Calculations on rhombohedral germanium monotelluride with r²SCAN+rVV10 yield a V/N of 27 Å^3/atom. Experimentally, GeTe (Fm-3m) has a volume of 27.27 Å³/atom (diffraction).